DFT results

1. LaMn2Si2N [Cmmm]: TM near-Fermi-level density of states (DOS, window half-width ≈ 0.4 eV) 0.586 states/eV per atom, largest local magnetic moment (spin contribution) 2.159 μ_B
2. rutile VO2 [P4_2/mnm], +3.6% shear strain between [110] and [001]: MS-PBEl net magnetization 0.33 μB per atom
3. CdHg3MgTe5 [R3m]: DFT-HSE06 calculated Eg (direct) 0.495 eV
4. Hf4ZrRh [P4/mmm], +1% uniaxial strain along [001]: r2SCAN-L near-Fermi-level density of states (DOS, window half-width ≈ 0.2 eV) 1.000 states/eV per atom, E(ε) − E(0) 0.267 meV/atom, applied uniaxial stress (σ > 0 for tension) 0.776 GPa
5. CuAs2O6 [P-1], -2.4% uniaxial strain along [010]: LMBJ largest local magnetic moment (spin contribution) 0.812 μ_B
6. SnPt2SeS2 [C2/m]: DFT-HSE06 ΔHf -0.49 eV atom⁻¹
7. Pd6Ga [R-3]: HISS volume 15.0 A^3/atom
8. Ta6Te [C2/c]: DFT-PBEsol Debye characteristic temperature from elastic data 228.8 K
9. PdSBr [C2/m], +3% biaxial strain in the (001) plane: GW (G₀W₀@PBE) calculated electronic band gap 1.34 eV
10. CsTiSe2 [C2/c], -3% biaxial strain in the (100) plane: PBEsol+DMFT largest screened d-shell local moment in the paramagnetic phase 0.672 μ_B, largest equal-time local magnetic moment of any d shell 1.563 μ_B, mass enhancement m*/m 2.122
11. AlB4N5 [I-4], -3% uniaxial strain along [001]: DFT-PBEsol me* 0.46 m0
12. MnCu4Hg5 [P4/mmm], +1.2% biaxial strain in the (001) plane: DFT-PBEsol volume 16.1 A^3/atom
13. Sc2Te2Se [Immm]: DFT (LDA) (remark: doubtful: it includes the strain energy of another functional's geometry) ΔHf -1.35 eV atom⁻¹
14. Ni3In4Sn [P4mm]: DFT-PBEsol ΔHf -0.10 eV atom⁻¹
15. CdMn2O4 [Imma]: HSE03 volume 11.9 A^3/atom
16. AgAuIn8 [C222]: MACE-MPA-0 (machine-learned potential) volume 25.8 A^3/atom
17. Sc5Sb4Se [I4/m], on the lattice of Sc5Sb4Te: DFT-PBEsol calculated electronic band gap 0.00 eV
18. In2AgSb [Amm2]: PET-OMat-S (machine-learned potential) minimum optical phonon frequency ω_min at the Γ point (imaginary modes negative) 34.50 cm-1
19. Y4Sc3GaO12 [P-1]: DFT-r2SCAN harmonic mean of the directional hole effective masses 1.085 m0
20. ZnO: GW (G₀W₀@PBE) calculated Eg (direct) 1.892 eV [lab value: band gap 3.37 eV (300 K)]
21. V6Cr2Mo3In [Immm], at 12 GPa: r2SCAN+SOC near-Fermi-level density of states (DOS, window half-width ≈ 0.4 eV) 0.729 states/eV per atom
22. Fe3Co4Ga2 [P-3m1]: EV93 net magnetization 1.45 μB per atom
23. Ta4MoSSe9 [R3m], -1.2% biaxial strain in the (0001) plane: r2SCAN+rVV10 lattice strain Δd/d0 of the (0001) planes 0.459 %
24. C2H2BClF3N [P-1], at 1.5 GPa: rVV10 volume 11.3 A^3/atom [lab value: C2H2BClF3N (P-1) at ambient pressure: volume 12.98 Å³/atom (173 K, diffraction)]
25. Fe4IrPdSi2 [P-4m2]: PET-OMat-S (machine-learned potential) bulk modulus B 188 GPa
26. BaLa2Nb2O9 [I4/mmm], +1% uniaxial strain along [100]: DFT-r2SCAN me* 0.46 m0
27. TiNb2Ge2 [P4/mbm]: DFT (LDA) near-Fermi-level density of states (DOS, window half-width ≈ 0.2 eV) 0.363 states/eV per atom
28. BaFeGeO6 [P312]: SevenNet-l3i5 (machine-learned potential) bulk modulus B 84 GPa
29. In5Zn [Pmma]: MACE-MPA-0 (machine-learned potential) Hill-averaged shear modulus GH 2.17 GPa, VRH Young's modulus 6.36 GPa, Poisson's ratio νH in the Hill approximation 0.468, aggregate compressional wave velocity VP 2.280 km s⁻¹, shear sound speed (polycrystalline) 0.560 km s⁻¹, Debye characteristic temperature from elastic data 64.60 K
30. HfW2N3 [P2_1/m]: DFT-r2SCAN volume 10.6 A^3/atom
31. Cu3NbSe3Te [R3m]: PET-OMat-S+D3(BJ) (machine-learned potential) ΔHf -0.36 eV atom⁻¹
32. RbAuS2 [Cmcm]: MACE-MPA-0 (machine-learned potential) (remark: doubtful: it relaxed to a cell whose proportions differ from the given one's by over 8%; without LO-TO splitting) maximum zone-center phonon frequency (no LO-TO splitting) 307 cm-1